First-principles data

| Compound | Symmetry | Theory | Volume [Å³ per atom] | lab value |
|---|---|---|---|---|
| L12 TiPd3 | Pm-3m | MS1 | 14.6 | volume 13.94 Å³/atom (diffraction) |